Simulation summary

ErAgW2O8 [C2/m]
functional: revPBE0
remark: doubtful
calculated max. energy gap near E_F: 5.211 eV

CaSn2Br6 [C2/m], two-dimensional (2D) nanosheet, thickness of 3 layers
functional: r2SCAN-L
conduction band minimum below the vacuum level: 3.92 eV

TiTa3Co8 [P-4m2], Sn substituting for Ta (next to 12 Co and 4 Ta), 1 in 6
functional: PBEsol+DMFT
maximum long-time d-shell magnetic moment in the paramagnetic phase: 0.316 μB
largest instantaneous d-shell magnetic moment: 1.621 μB

MgAgCu2 (100) [I-4m2], 9.6 Å slab
functional: r²SCAN
E_vac − E_F: 3.95 eV

Cr3Fe3GeAs2 (10-10) [P-62m], 20.4 Å slab
functional: HISS
magnetic moment: 2.00 μ_B/atom

Mo4Co3 [Cmmm], neutral C interstitial, cell size N_atoms = 28
functional: r2SCAN+rVV10
DOS within ~0.4 eV of E_F: 0.892 states/eV per atom

InCrBF6 [P1], F-site O (site 4 of 6), O doping level: 4.17%
functional: LDA
M_tot per cell: 15 μB
largest single-site spin moment (m_max): 3.868 μB

Ca2Mg3Au2Ga [Cm]
functional: PBEsol
volume per atom: 22.2 Å³/atom

rhombohedral BaCeO3 [R-3c], (11-20) surface, 6.2 Å film
functional: PBEsol
surface energy per unit area: 0.79 J m-2

PoSe3 [Im-3m]
functional: PBEsol+SOC
DOS within ~0.4 eV of E_F: 0.579 states/eV per atom

MgZrPdIn [F-43m]
functional: SOGGA
DOS within ~0.4 eV of E_F: 0.411 states/eV per atom

NiAl6 [R-3]
functional: r2SCAN+rVV10
DOS within ~0.2 eV of E_F: 0.362 states/eV per atom

Ru3Co (0001) [P6_3/mmc], 8.3 Å slab
functional: PBEsol
surface energy per unit area: 2.94 J m-2

HfTa4Ir5 [P4/mmm]
functional: PBEsol
remark: without LO-TO splitting
highest optical phonon frequency at Γ: 178 cm⁻¹

ScTl2InBr6 [R3], neutral vacancy on the Tl sublattice (site 2 of 2), cell size N_atoms = 30
functional: r²SCAN
M_tot per cell: 1 μB
largest single-site spin moment (m_max): 0.360 μB

Sb2S2Te [R3m], two-dimensional (2D) nanosheet, thickness of 2 layers
functional: HISS
remark: doubtful
conduction band minimum below the vacuum level: 3.96 eV

ilmenite-type zinc metastannate (0001), 9.4 Å slab
functional: HSE06@PBE
conduction band minimum below the vacuum level: 4.33 eV

MgLaCuZn (110) [F-43m], 12.2 Å slab
functional: vdW-DF
E_vac − E_F: 2.34 eV

Mn3Cu3Se8 [R-3m]
functional: optB86b-vdW
DOS within ~0.4 eV of E_F: 0.588 states/eV per atom
spin polarization near the Fermi level: -14.65 %
largest single-site spin moment (m_max): 2.535 μB

ZnMn2SnO6 [R3], Se substituting for O (3-fold site), 1 in 24
functional: r2SCAN+rVV10
M_tot per cell: 32 μB
largest single-site spin moment (m_max): 3.707 μB

WMoS2Te2 [P2_1/m], Mo-site Bi, substitution level 1/4
functional: optB88-vdW
remark: doubtful: it includes the strain energy of another functional's geometry
substitutional energy: 3.33 eV

alpha-PbO2-type GeO2 [Pbcn]
functional: SevenNet-l3i5 (machine-learned potential)
bulk modulus B_0: 217 GPa
expt.: bulk modulus = 256 GPa (powder, diamond-anvil X-ray diffraction)

Ba2NF (10-10) [R-3m], 3.4 Å slab
functional: HSE03
conduction band minimum below the vacuum level: 1.51 eV

vanadium dioxide(R), (110) face, 9.6 Å slab
functional: HSE06
E_vac − E_F: 6.27 eV
expt.: VO2 (P21/c): work function = 4.81 eV